DFT results

At the PBEsol level, Li2SO4·H2O (P1) shows a largest coupling of a shear thickness vibration of 17.2 %, a largest transverse coefficient e31,f of a clamped film of 0.55 C/m² and a largest harvesting figure e31,f²/ε of 5.6 GPa.
According to G0W0@r²SCAN (with r²SCAN's spin-orbit coupling added), orthorhombic silicon(IV) selenide (No. 72) has a calculated least direct gap by G0W0 with spin-orbit coupling of 3.73 eV and a calculated excess of the least direct gap over the band gap by G0W0 with spin-orbit coupling of 0.23 eV.
According to r2SCAN, Ta2CSe2 (No. 166) has a spin polarisation of the current, negative for the minority spin of 0.0 %, a lowest plasma frequency of any direction of 1.29 eV, a highest plasma frequency of any direction of 2.29 eV, a resistivity times mean free path of 59.9 10⁻¹⁶ Ω m², a resistivity times mean free path, along the best axis of 50.6 10⁻¹⁶ Ω m² and a resistivity times mean free path, along the worst axis of 94.7 10⁻¹⁶ Ω m².
According to r²SCAN+D3, NH4BeF3 (ammonium trifluoroberyllate) (No. 14) has a calculated least direct gap of 8.04 eV.
According to optB86b-vdW, SnSiP (No. 164) has a volume of 23 Å³/atom.
According to r²SCAN, at 0 K, by one route, LiSi2BO6 (No. 4) has a spontaneous polarisation of 6.1 μC/cm².
According to r²SCAN, of the electrons alone, at long wavelengths, Sr2PbMoO6 (No. 12) has a refractive index of 2.500 and a birefringence of 0.049.
According to r²SCAN, from the optical spectrum, Ca3Pd2PtP3 (No. 189) (wavelength: 865, thickness: 10) has a plasma energy of the free electrons of 5.29 eV.
At the r2SCAN level, HfH (hafnium monohydride) (No. 164) shows a net magnetic moment of 0.0 μB/atom.
At the r²SCAN+rVV10 level, ZnSiSbAs (No. 24) shows a density of 5.00 g/cm³ and a cohesive energy of 3.19 eV/atom.
At the PBEsol level, Li2AgGa (No. 216) shows a rise of the phonon-limited resistivity with temperature at 300 K of 0.37 % per K and a product of density and phonon-limited resistivity at 300 K of 40.9 μΩ cm g/cm³.
According to LDA, LiTeF5 (No. 5) has a density of 4.09 g/cm³.
According to r2SCAN, TcBe2 (P-62m) has a net magnetic moment of 0.0 μB/atom.
At the r2SCAN level, β-tetraphosphorus pentasulfide shows a volume of 25 Å³/atom. In the lab, it shows a volume of 23.20 Å³/atom (diffraction).
According to r²SCAN with independent particles and HSE06's gap, where absorption reaches 1 per μm, NaMg4AlP4 (No. 12) (remark: 0.37 eV above the gap) has a photon energy at which absorption reaches 1 per μm of 1.84 eV.
According to HSE06, Cs2TlBiF6 (No. 225) has a calculated least direct gap of 3.90 eV.